## Mg4Zr4Pd3Pt5 (Cm)
SevenNet-l3i5 (machine-learned potential) results
K0: 126 GPa

## SrIr5Zn7 (C2), Ga-on-Zn substitution (next to 4 Ir and 6 Zn), substituted fraction x = 1/14
OFR2 results
remark: doubtful: it includes the strain energy of another functional's geometry
energy of substitution: -0.37 eV

## HfZr2CN2 (I4/mmm)
GGA-PBEsol results
wavenumber of the lowest-lying optical phonon at the Brillouin zone centre (negative if imaginary): 158.2 cm^-1

## Mg3Ir2PtIn3 (P-62m), neutral Mg-site vacancy, 27-atom host supercell, chemical potentials taken from the elemental phases
OFR2 results
remark: doubtful: it includes the strain energy of another functional's geometry
ΔEf: 1.63 eV

## Ga6AlN7 (R3m), Si-on-N substitution (site 1 of 7), 4.76% Si substitution
HSE results
calculated E_gap (HOMO-LUMO): 0.000 eV

## SrYPb6 (Fm-3m)
PET-OMAD-S (machine-learned potential) results
K0: 46 GPa

## (110)-oriented Pd4Te surface (P-421c), 7.6-Å-thick slab
HSE results
remark: doubtful: it includes the strain energy of another functional's geometry
γ_surf: 1.16 J m⁻²

## Hf3ZrO8 (I-42m), neutral O-site vacancy (next to 1 Hf and 1 Zr), 24-atom host supercell, chemical potentials taken from the elemental phases
MACE-MPA-0+D3(BJ) (machine-learned potential) results
ΔEf: 5.93 eV

## silicon monophosphide (P-3m1), Ge-on-Si substitution, substituted fraction x = 1/18
HSE06+D3(BJ) results
calculated largest spacing between adjacent energy levels near the Fermi level: 0.966 eV
calculated E_gap (HOMO-LUMO): 0.966 eV
measured: undoped SiP (Cmc21): band gap 1.71 eV

## (101)-oriented Ru2ZnAl3 surface (P4/mmm), 11.7-Å-thick slab
HISS+SOC results
work function Φ: 3.77 eV

## (11-20)-oriented MgHg3ZnTe5 surface (R3m), 9.1-Å-thick slab
r2SCAN+D3(BJ) results
calculated energy band gap: 1.35 eV

## V3WRu2, thin film exposing the (010) face, roughly 13 Å in thickness, a {110} face of the cubic parent, outermost ruthenium substituted with manganese
r²SCAN results
D(E) averaged from about 0.2 eV below to about 0.2 eV above EF: 0.716 states/eV per atom

## Mo2Re2S5Se3 (Pm)
rVV10 results
average volume per atom: 19.4 Å³/atom

## Y8CP3S4 (R-3m), neutral Y-site vacancy (next to 3 P and 3 S), 32-atom host supercell, chemical potentials taken from the elemental phases
SevenNet-l3i5 (machine-learned potential) results
ΔEf: 3.08 eV

## Pd8CuIn2 (C2/m)
r2SCAN+SOC results
D(E) averaged from about 0.4 eV below to about 0.4 eV above EF: 0.564 states/eV per atom

## Pd2P (P31m), neutral Pd-site vacancy (4-fold site), 27-atom host supercell
AM05 results
D(E) averaged from about 0.4 eV below to about 0.4 eV above EF: 0.514 states/eV per atom

## (10-10)-oriented hexagonal zirconium(II) oxide surface, 16.7-Å-thick slab
v2-sregTM results
D(E) averaged from about 0.2 eV below to about 0.2 eV above EF: 0.365 states/eV per atom

## GaAlAsSb (Cm), (010) surface, 8.0 Å film
GGA-PBEsol results
work function Φ: 4.63 eV

## Ag2CdSiS4 (Pmn21), W substituting for Cd, 1 in 4
BEEF-vdW results
calculated largest spacing between adjacent energy levels near the Fermi level: 0.763 eV
calculated E_gap (HOMO-LUMO): 0.000 eV
measured: undoped Ag2CdSiS4 (Pmn21): band gap 2.56 eV (powder, diffuse reflectance)

## HfB (Cmcm), (001) surface, 9.6 Å film
HISS results
work function Φ: 3.22 eV

## Na4CuAgCl6 (Cmmm)
GGA-PBEsol results
K0: 31 GPa

## SnGeSeTe (Cc)
GGA-PBEsol results
Voigt–Reuss–Hill shear modulus: 23.26 GPa
VRH Young's modulus: 58.57 GPa
Poisson's ratio (Voigt–Reuss–Hill average): 0.259
aggregate compressional wave velocity VP: 3.420 km/s
speed of sound (shear waves, polycrystal): 1.951 km/s
Debye temperature from elastic constants: 215.1 K

## Ti4P3 (I-43d), neutral P-on-Ti antisite, 28-atom cell
v2-sregTM results
D(E) averaged from about 0.4 eV below to about 0.4 eV above EF: 0.598 states/eV per atom

## (101)-oriented rutile-type iridium(IV) oxide surface, 12.9-Å-thick slab
HSE results
calculated energy band gap: 0.00 eV
measured: bulk IrO2 (rutile, P42/mnm): band gap 0 eV (metallic, no gap)